DFT results

DFT-r2SCAN predicts that Fr4Pd(PO4)2 in P-1, triclinic has a volume per atom of 22.4 Å³ per atom.
r2SCAN+rVV10 gives Fr2TlCuBr6 in Fm-3m, cubic a volume per atom of 32.1 Å³ per atom.
r2SCAN+rVV10 gives Y6SnGe2Te3 in C2/m, monoclinic a volume per atom of 28.2 Å³ per atom.
DFT-r2SCAN predicts that Au14SnAs in Amm2, orthorhombic has a volume per atom of 18.0 Å³ per atom.
DFT-r2SCAN gives RaTcF6 in R-3m a volume per atom of 16.0 Å³ per atom.
Experiment gives Y2Ti2O7 (Fd-3m) a volume of 11.70 Å³/atom (293 K, diffraction). DFT-r2SCAN gives yttrium dititanate in Cmc21, orthorhombic a volume per atom of 11.8 Å³ per atom.
DFT-r2SCAN predicts that U6ON5 in C2/m, monoclinic has a volume per atom of 14.7 Å³ per atom.
DFT-r2SCAN predicts that LaMgAgGa in F-43m, cubic has a volume per atom of 23.0 Å³ per atom.
DFT-r2SCAN gives SrLaAu10 in Pmmm, orthorhombic a volume per atom of 21.2 Å³ per atom.
r2SCAN+rVV10 predicts that C10H10N2O8 in P-1 has a volume per atom of 8.8 Å³ per atom.
DFT-r2SCAN predicts that GeAs in I4mm has a volume per atom of 20.4 Å³ per atom.
DFT-r2SCAN gives BaSrAuSi3 in Fmmm, orthorhombic a volume per atom of 25.0 Å³ per atom.
r2SCAN+rVV10 gives Ag2Br3Cl6 in C2/c, monoclinic a volume per atom of 26.5 Å³ per atom.
r2SCAN+rVV10 gives Cd2ICl3 in C2/m, monoclinic a volume per atom of 28.2 Å³ per atom.
DFT-r2SCAN gives Ce6CrSi2S14 in P1, triclinic a volume per atom of 22.8 Å³ per atom.
r2SCAN+rVV10 predicts that Ta3SBr4Cl3 in P3m1 has a volume per atom of 23.8 Å³ per atom.
Experiment gives Ni8Zn36Ga5 (P-43m) a volume of 14.14 Å³/atom (diffraction). DFT-r2SCAN predicts that Ni8Zn36Ga5 in P-43m, cubic has a volume per atom of 13.6 Å³ per atom.
r2SCAN+rVV10 predicts that CsTiPS5 in P-1 has a volume per atom of 26.2 Å³ per atom.
DFT-r2SCAN gives Sr2CaGa in P4/mmm, tetragonal a volume per atom of 38.8 Å³ per atom.
DFT-r2SCAN predicts that ZrCu4Al2 in P21/m, monoclinic has a volume per atom of 14.1 Å³ per atom.
DFT-r2SCAN predicts that AgBiMoO5 in C2/c, monoclinic has a volume per atom of 18.8 Å³ per atom.
r2SCAN+rVV10 gives FrRb2Au3P2 in R-3m, rhombohedral a volume per atom of 29.2 Å³ per atom.
DFT-r2SCAN predicts that TaCu4Au5 in P4/mmm, tetragonal has a volume per atom of 15.1 Å³ per atom.
DFT-r2SCAN predicts that MgVCu4Al2 in P4/mmm, tetragonal has a volume per atom of 13.3 Å³ per atom.